formula & space group & system & theory & remark & result & expt. \\
\hline
BGO (Bi$_{4}$Ge$_{3}$O$_{12}$) & - & geometry optimized with r2SCAN & PBE0 & - & calculated band gap 5.67 eV & band gap = 4.1 eV (eulytite, 298 K, approximate value) \\
CeCu2Si2 & I4/mmm & - & HSE06+D3 & - & volume 15.8 Å³ per atom & volume = 16.59 Å³/atom (198 K, diffraction) \\
M-type hexaferrite BaFe$_{12}$O$_{19}$ & - & - & HSE06+D3 & D3 may have made this false & calculated least direct gap 3.09 eV & - \\
marcasite-type FeSe$_{2}$ & Pnnm, no. 58 & - & revPBE+D3 & - & isotropic shear modulus 104 GPa; isotropic Young's modulus 249 GPa; isotropic Poisson's ratio 0.193; elastic constant C11 242 GPa; elastic constant C12 50.3 GPa; elastic constant C13 98.1 GPa & - \\
Dy$_{3}$Ga$_{5}$O$_{12}$ garnet & - & - & PBE+D3 & - & energy of formation -2.62 eV per atom & - \\
LaTe$_{3}$ & Cmcm, no. 63 & - & BEEF-vdW & - & longitudinal speed of sound 2.80 km/s; transverse speed of sound 1.60 km/s; Debye temperature 149 K & Debye temperature = 180 K (from the low-temperature heat capacity, on a single crystal) \\
NaLiHSiB3O8 & P21/c & - & revPBE+D3 & - & lattice constant a 6.765 Å; lattice constant b 13.891 Å; lattice constant c 7.681 Å; cell angle β 124.01 degrees & - \\
C15 HoIr$_{2}$ & - & - & LDA & - & energy of formation -0.83 eV per atom & - \\
hcp Hf & - & - & GGA-PBEsol & - & isotropic shear modulus 56.4 GPa; isotropic Young's modulus 145 GPa; isotropic Poisson's ratio 0.287; elastic constant C11 188 GPa; elastic constant C12 73.6 GPa; elastic constant C13 73.3 GPa & shear modulus = 56 GPa (hcp), Young's modulus = 140 GPa (hcp, 293 K), Poisson's ratio = 0.289 (hcp), C11 = 181.1 GPa (α, hcp, single crystal, 298 K, adiabatic), C12 = 77 GPa (hexagonal, single crystal, 298 K), C13 = 66 GPa (hexagonal, single crystal, 298 K) \\
Bi$_{2}$Ge$_{3}$O$_{9}$ & P6$_{3}$/m, no. 176 & - & r2SCAN+D3 & - & energy of formation -1.68 eV per atom & - \\
chalcocyanite (CuSO$_{4}$) & - & - & revTPSS & - & spin moment of Cu 0.64 μB & ordered moment = 1 μB (powder, for Cu, neutron diffraction) \\
Ag$_{2}$VI$_{3}$O$_{11}$ & Pbca, no. 61 & lattice parameters and atomic positions from r2SCAN+rVV10 & TASK & - & calculated band gap 0.95 eV & - \\